Simulation summary

At the HSE12s level, ordered Sn0.4Si0.6 [C2/m] shows a calculated smallest valence-to-conduction band gap at the same k-point of 0.783 eV.
According to B1WC, ordered CuIn0.5Ga0.5SeS [Fmm2] has a calculated smallest valence-to-conduction band gap at the same k-point of 1.007 eV. In the lab, CuIn0.5Ga0.5SeS (alloy, I-42d) shows a band gap of 1.56 eV (nanostructure, 295 K, optical absorption).
According to PBEsol, Sr2SnO4 [Cmce] (-3% biaxial strain in the (100) plane, other dimensions held) has a calculated smallest valence-to-conduction band gap at the same k-point of 3.692 eV. When unstrained Sr2SnO4 (Cmce) is measured, the optical gap is 4.6 eV (roughly, at an unstated temperature, by optical absorption).
At the HSE06 level, ordered Zn2PI0.5Br0.5 [I-4] shows a calculated smallest valence-to-conduction band gap at the same k-point of 2.766 eV.
According to DD-RSH-CAM, YLuAl2O6 [R-3] has a calculated smallest valence-to-conduction band gap at the same k-point of 8.097 eV.
At the PBEsol level, Ca3SeC3 [P-6m2] (+1% equibiaxial strain in (0001)) shows a calculated smallest valence-to-conduction band gap at the same k-point of 1.915 eV.
According to DD-RSH-CAM, MgTiF6 [Fm-3m] has a calculated smallest valence-to-conduction band gap at the same k-point of 11.54 eV.
At the HSE06 level, Hg2Zn4TeSSe4 [C2] shows a calculated smallest valence-to-conduction band gap at the same k-point of 1.278 eV.
According to HSE06, ordered K0.5Li0.5BeAs [P-3m1] has a calculated smallest valence-to-conduction band gap at the same k-point of 2.286 eV.
According to HSE06, In4AlPAs4 [Imm2] (at 1.5 GPa) has a calculated smallest valence-to-conduction band gap at the same k-point of 1.082 eV.
According to DD-RSH-CAM, Sr2Pb [Fm-3m] has a calculated smallest valence-to-conduction band gap at the same k-point of 0.877 eV.
According to GW (G0W0 from HSE06), Ca6Se3O2 [C2/m] (-1% equibiaxial strain in (001)) has a calculated smallest valence-to-conduction band gap at the same k-point of 1.748 eV.
According to HISS, rhombohedral BaTiO3 [R3m] has a calculated smallest valence-to-conduction band gap at the same k-point of 5.150 eV. As measured, BaTiO3 (tetragonal, P4mm) has a smallest direct gap of 3.05 eV (single crystal, 298 K, from k^2 extrapolation, optical absorption edge).
According to r²SCAN, MgB2C2 [Pnnm] ([010], [001] shear strain component = +1.8%) has a calculated smallest valence-to-conduction band gap at the same k-point of 2.065 eV.
At the HSE06 level, CaF2 [Fm-3m] (-2.25% [111] uniaxial strain) shows a calculated smallest valence-to-conduction band gap at the same k-point of 9.711 eV. Measurements on unstrained CaF2 (Fm-3m) find a smallest direct gap of 12.1 eV (far-UV reflectance).
At the HSE06 level, ordered Zn0.25Hg0.75Te [R3m] shows a calculated smallest valence-to-conduction band gap at the same k-point of 0.298 eV.